{"compound": "Ga₆NP₅", "space_group": "P3m1, no. 156", "system": "+0.5% (0001) biaxial strain", "method": "LDA", "calculated energy band gap [eV]": 0.00}
{"compound": "TlRuCrO6", "space_group": "P312", "method": "HSE06", "remark": "doubtful", "calculated energy band gap [eV]": 0.00}
{"compound": "intermetallic GaCu₂Ag", "space_group": "P4/mmm, no. 123", "method": "HSE06", "calculated energy band gap [eV]": 0.00}
{"compound": "K2NaLaF6", "space_group": "P4/mbm", "method": "HSE06", "calculated energy band gap [eV]": 6.85}
{"compound": "rock-salt LuBi", "method": "PBEsol", "calculated energy band gap [eV]": 0.00, "measured": "band gap 0 eV (metallic, no gap)"}
{"compound": "intermetallic VCr", "space_group": "Imma, no. 74", "method": "HSE03", "calculated energy band gap [eV]": 0.00}
{"compound": "B2 CoAl", "space_group": "Pm3̄m, no. 221", "method": "vdW-DF-cx", "calculated energy band gap [eV]": 0.00, "measured": "band gap 0 eV (metallic, no gap)"}
{"compound": "Sr₂Ca₂Sb₂S", "space_group": "I4/mmm, no. 139", "system": "strained +2.25% in shear between [001] and [110]", "method": "GLLB-SC", "calculated energy band gap [eV]": 2.10}
{"compound": "cesium indium cadmium chloride CsInCdCl₆", "space_group": "P312, no. 149", "method": "DD-PBE0", "calculated energy band gap [eV]": 6.78}
{"compound": "hafnium iridium silicide Hf₂IrSi₂", "space_group": "C2/m, no. 12", "system": "under 2 GPa pressure", "method": "r2SCAN", "calculated energy band gap [eV]": 0.00}
{"compound": "Cd₄Mn₆TeS₃Se₆", "space_group": "Pm, no. 6", "system": "FM", "method": "PBEsol", "calculated energy band gap [eV]": 0.00}
{"compound": "potassium tin arsenide KSnAs", "space_group": "P6₃mc, no. 186", "system": "constrained to the KSnSb lattice", "method": "HSE06@PBE", "calculated energy band gap [eV]": 0.43, "measured": "unstrained KSnAs (P63mc): optical gap 0.65 eV (from a Tauc plot for an indirect gap, at an unstated temperature, by diffuse reflectance)"}